Benchmark for Li2(OH)I (Pnma)

Volume
- calculated, HSE06+D3: 17.6 Å³/atom
- calculated, r2SCAN+rVV10: 18.59 Å³/atom
- calculated, GGA-PBE: 19.65 Å³/atom
- calculated, MACE-MPA-0 (machine-learned potential): 20.29 Å³/atom
- calculated, SevenNet-l3i5 (machine-learned potential): 19.82 Å³/atom
- calculated, RPBE: 21.16 Å³/atom
- calculated, GGA-PBEsol: 18.72 Å³/atom
- calculated, PBE+D3(BJ): 18.31 Å³/atom
- calculated, r²SCAN: 19.13 Å³/atom
- calculated, LAK: 19.08 Å³/atom
- experiment: 19.12 Å³/atom (diffraction)